With HSE06, we obtain for thallium lead triiodide (Cmcm) a volume of 43 Å³/atom. Experimentally, TlPbI3 (Cmcm) has a volume of 40.81 Å³/atom (diffraction).

With SCAN, we obtain for Ba2HgS5 (Pnma) a formation energy of -1.4 eV/atom.

With HSE06, we obtain for cubic Laves phase LaRu2 a formation energy of -0.1 eV/atom.

Calculations on cubic Laves phase yttrium dialuminide with r2SCAN yield a bulk modulus of 86 GPa. In experiments on YAl2 (Fd-3m), the bulk modulus is 80 GPa.

With PBEsol, we obtain for pyrite-type zinc disulfide a volume of 17 Å³/atom.

With vdW-DF2, we obtain for chalcopyrite cadmium germanium diarsenide (I-42d) a bulk modulus of 40 GPa. In the lab, it shows a bulk modulus of 69.9 GPa (from the measured elastic constants of Hailing et al. 1982).

With PBEsol with its own U and V, we obtain for Pb2(VO)3(SeO3)5 (Pnma) (on the r2SCAN+U structure) a spin moment of V of 0.73 μB.

With rVV10, we obtain for cuprous thiocyanate (Pbca) a lattice constant a of 6.646 Å, a lattice constant b of 11.093 Å and a lattice constant c of 7.214 Å. Experiment gives it a = 6.662, b = 10.994, c = 7.224 Å (diffraction, on the paper's own axes).